DFT results

With PET-OMAD-S (machine-learned potential), we obtain for ordered Cd₀.₆Hg₀.₄Se₀.₄Te₀.₆ (R3m, No. 160) an average volume per atom of 31.9 Å³ per atom.
With MACE-MPA-0 (machine-learned potential), we obtain for LaZnAsO (R-3m, No. 166) a c44 of 39.26 GPa, a Poisson's ratio (Voigt–Reuss–Hill average) of 0.300, a longitudinal wave speed c_L in a polycrystal of 4.764 km s⁻¹, a speed of sound (shear waves, polycrystal) of 2.545 km s⁻¹ and a Debye temperature (elastic) of 314.1 K.
Calculations on lutetium cobalt germanide (LuCo₂Ge₂) (Fmmm, No. 69) with HSEsol yield an average volume per atom of 14.6 Å³ per atom.
With DFT (PBEsol), we obtain for scandium indium sulfide (ScInS₂) (P6₃/mmc, No. 194) a formation energy from the elements of -1.36 eV atom⁻¹.
With r2SCAN meta-GGA, we obtain for titanium tantalum antimonide (TiTaSb) (I4/mmm, No. 139) a formation energy from the elements of -0.39 eV atom⁻¹.
Calculations on GaAl₂As₂Sb (Cm, No. 8) with HSE06 hybrid DFT yield a computed minimum direct band gap of 1.642 eV.
Calculations on ordered Ba₀.₅Sr₁.₅MgSb₂ (Cm, No. 8) with MACE-MPA-0 (machine-learned potential) yield a lowest q = 0 optical phonon frequency ν_opt (minus sign if imaginary) of 51.27 cm⁻¹.
Calculations on ZnPbAsSb (Cc) with BEEF-vdW (remark: doubtful: it includes the strain energy of another functional's geometry) yield a formation energy from the elements of 0.03 eV atom⁻¹.
With r2SCAN meta-GGA, we obtain for ordered Cs₀.₅Rb₁.₅S (P-4m2, No. 115) an average volume per atom of 40.8 Å³ per atom.
Calculations on ordered Sn₀.₅Ge₀.₅ (R-3m, No. 166) (-1% biaxial strain parallel to (0001)) with GFN1-xTB (tight binding) yield a strain energy E_s of 1.106 meV/atom and an average in-plane stress (tensile positive) of -0.773 GPa.
Calculations on copper chromium gallium oxide (Cu₂CrGaO₄) (C2/m, No. 12) with HSE06 hybrid DFT yield a net magnetization of 0.00 μB/atom.
With PET-OMAD-S (machine-learned potential), we obtain for MgAg2SiS4 (I-42m) an incompressibility of 64 GPa.
With optPBE-vdW, we obtain for ordered Ta₀.₅Nb₀.₅VN₂ (Pmm2, No. 25) a formation energy from the elements of -1.26 eV atom⁻¹.
With r2SCAN meta-GGA, we obtain for Cs2Rb6TeSe3 (Fmm2) a directionally averaged hole effective mass (harmonic mean) of 2.317 m₀, a highest zone-center phonon frequency of the computed cell of 101.8 cm⁻¹ and a mixing energy relative to CsRb₃Te₂ and CsRb₃Se₂ in the P-4m2 structure of 4.868 meV/atom.
Calculations on the W-Pt-In compound WPt₂In (P4/mmm, No. 123) with DFT (PBEsol) yield a resistivity–mean free path product in the basal plane of 10.92 10⁻¹⁶ Ω m², a bulk resistivity × MFP, c direction of 10.70 10⁻¹⁶ Ω m², a Poisson's ratio (Voigt–Reuss–Hill average) of 0.389, a longitudinal wave speed c_L in a polycrystal of 3.939 km s⁻¹, a speed of sound (shear waves, polycrystal) of 1.679 km s⁻¹ and a Debye temperature (elastic) of 223.1 K.
Calculations on bismuth indium oxide (BiInO₃) (Cm, No. 8) with r2SCAN+D4 yield an average volume per atom of 15.9 Å³ per atom. In the lab, BiInO3 (Pna21) shows a volume of 13.99 Å³/atom (diffraction).
Calculations on Al₂NP (Pmn2₁, No. 31) (under an applied pressure of 6 GPa) with HSE06 hybrid DFT yield a computed electronic band gap of 1.05 eV.
With rVV10, we obtain for VTe2 (R3m) (on the lattice of TaTe2) a density of states within about 0.2 eV of the Fermi energy of 0.482 states/eV per atom, a mean Fermi velocity ⟨v_F⟩ of 1.591 10⁵ m/s, a spin polarisation of the electronic states near the Fermi level of 4.68 % and a largest atomic spin magnetic moment of 1.118 Bohr magnetons.
Calculations on α-quartz SiO₂ (-2% biaxial strain parallel to (0001)) with HSE06+BSE yield a binding energy E_bind of the lowest momentum-direct exciton of 1.210 eV and a refractive index n at 589 nm with electron-hole interaction of 1.652. Experimentally, unstrained SiO2 (quartz, P3121) has a refractive index of 1.5 (mean value). Experimentally, unstrained SiO2 (α-quartz, P3121) has an exciton binding energy of 0.6 eV (single crystal, approximate, absorption edge minus first exciton peak).
With HSE06 hybrid DFT, we obtain for zinc selenide (ZnSe) (I4/m, No. 87) a computed minimum direct band gap of 2.436 eV. In the lab, ZnSe (zincblende, F-43m) shows a band gap of 2.7 eV (298 K).
With HSEsol, we obtain for the Ru-Cu-Al compound RuCuAl (Fmmm, No. 69) a computed electronic band gap of 0.00 eV.
With r2SCAN meta-GGA, we obtain for Pb3Sn2S4Se (R3m) (+1.6% biaxial strain in the (0001) plane) a lowest q = 0 optical phonon frequency ν_opt (minus sign if imaginary) of -66.65 cm⁻¹.
With mBEEF, we obtain for full-Heusler TaFe2Al (Fm-3m) (+0.8% biaxial strain in the (110) plane) an average volume per atom of 12.5 Å³ per atom.
With DFT (PBEsol), we obtain for the Mg-Lu-Y-Al compound MgLuYAl (F-43m, No. 216) (at the lattice parameters of MgLaYAl) a computed electronic band gap of 0.00 eV.
With vdW-DF3-opt1, we obtain for ordered Ta₀.₅Nb₀.₅Pd (P4mm, No. 99) (at the lattice parameters of TaVPd₂) a density of states within about 0.2 eV of the Fermi energy of 0.683 states/eV per atom and a mean Fermi velocity ⟨v_F⟩ of 4.010 10⁵ m/s.
Calculations on calcium hafnium antimonide (CaHfSb₂) (R3m, No. 160) (at the lattice parameters of CaTiSb₂) with DFT (PBEsol) (remark: without LO-TO splitting) yield a highest phonon wavenumber at q = 0 (without LO–TO splitting) of 223 cm⁻¹.
Calculations on barium zinc aluminum silicide (BaZnAlSi₂) (I-4m2, No. 119) with DFT (PBEsol) yield a c33 of 80.28 GPa, a c44 of 47.64 GPa, an isotropically averaged Drude plasma energy of 4.492 eV, an ab-plane unscreened plasma frequency of 4.298 eV, a Drude plasma energy ħω_p along the c axis of 4.857 eV and a ρ × λ (directional average) of 14.49 10⁻¹⁶ Ω m².
With HSE06 hybrid DFT, we obtain for potassium silver oxide (KAgO) (P4/nmm, No. 129) a lattice parameter a of 3.913 Å, a unit-cell parameter c of 6.811 Å, a mass density of 5.190 g/cc and a nearest-neighbor distance averaged over all atoms of 2.600 Å. In experiments on KAgO (tetragonal, I-4), the density is 4.04 g/cm³ (X-ray density).
With PET-OMAD-S (machine-learned potential), we obtain for CdIn2SiAs3P (Cm) a formation energy from the elements of -0.16 eV atom⁻¹.
Calculations on yttrium iridium phosphide (YIrP) (P-62m, No. 189) with PET-OMat-S (machine-learned potential) yield a lowest q = 0 optical phonon frequency ν_opt (minus sign if imaginary) of 63.74 cm⁻¹.
With r2SCAN+rVV10+SOC, we obtain for Mg₂Pb₃S₃Se₂ (R-3m, No. 166) a computed electronic band gap of 0.52 eV.
With HSE06 hybrid DFT, we obtain for ordered Rb₀.₂₅K₀.₇₅NaS (I4mm, No. 107) (sheared by +3.6% between the [100] and [001] axes) a computed minimum direct band gap of 3.521 eV.